Simulation summary

## V$_{3}$O$_{10}$As (P-4m2)
r2SCAN+rVV10 results
heat of formation: -2.18 eV atom⁻¹

## CoF$_{3}$ (C2/c)
r2SCAN+U results
heat of formation: -2.13 eV atom⁻¹
measured: CoF3 (R-3c): formation enthalpy = -790 kJ/mol (298 K)

## Ru$_{2}$RbO$_{5}$F (I4$_{1}$md)
r2SCAN meta-GGA results
heat of formation: -1.46 eV atom⁻¹

## RbPt4Pb (Cmmm)
DFT-LDA results
heat of formation: -0.10 eV atom⁻¹

## BaAg$_{2}$GeTe$_{4}$ (I222)
r2SCAN meta-GGA results
heat of formation: -0.61 eV atom⁻¹

## NdLi$_{3}$As$_{2}$ (P-3m1)
r2SCAN meta-GGA results
heat of formation: -1.16 eV atom⁻¹

## Eu4N2HCl (R-3m)
r2SCAN meta-GGA results
heat of formation: -1.36 eV atom⁻¹

## LiAlS2 (P3221)
r2SCAN meta-GGA results
heat of formation: -1.38 eV atom⁻¹

## FeLiF$_{4}$ (C2)
DFT (PBE) results
heat of formation: -2.42 eV atom⁻¹

## Co7O8 (I-4m2)
r2SCAN+U results
heat of formation: -1.10 eV atom⁻¹

## TiHfSi (P-62m)
DFT (PBE) results
heat of formation: -0.76 eV atom⁻¹

## Cr$_{2}$MnCuO$_{6}$ (P1)
r2SCAN meta-GGA results
heat of formation: -1.95 eV atom⁻¹

## HgAl2S4 (I-4)
r2SCAN meta-GGA results
heat of formation: -0.99 eV atom⁻¹

## CaNaCsSiO$_{4}$ (I-4)
r2SCAN meta-GGA results
heat of formation: -2.63 eV atom⁻¹

## Mo$_{2}$Rb$_{3}$I$_{3}$Br$_{6}$ (Cm)
r2SCAN+rVV10 results
heat of formation: -1.18 eV atom⁻¹

## BeNaSb (P6$_{3}$/mmc)
HSEsol results
heat of formation: -0.26 eV atom⁻¹

## Ir$_{2}$NpSi$_{2}$ (I4/mmm)
r2SCAN meta-GGA results
heat of formation: -0.85 eV atom⁻¹

## MgS (Pm-3m)
r2SCAN meta-GGA results
heat of formation: -0.81 eV atom⁻¹
measured: MgS (Fm-3m): formation enthalpy = -345 kJ/mol (298 K, thermochemical tables)

## AuHgSCl (Pbcm)
r2SCAN+D3 results
heat of formation: -0.38 eV atom⁻¹

## AlBN$_{2}$ (Pna2$_{1}$)
HSE06 hybrid DFT results
heat of formation: -1.20 eV atom⁻¹

## Ba$_{4}$LiAsSe$_{3}$ (P6$_{3}$/mmc)
r2SCAN meta-GGA results
heat of formation: -1.99 eV atom⁻¹

## BiSmPo (Pnma)
r2SCAN+rVV10 results
heat of formation: -1.10 eV atom⁻¹

## RbFeO2 (Fd-3m)
r2SCAN meta-GGA results
heat of formation: -1.71 eV atom⁻¹

## VMnO$_{4}$ (P2$_{1}$/m)
DFT (PBE) results
heat of formation: -2.04 eV atom⁻¹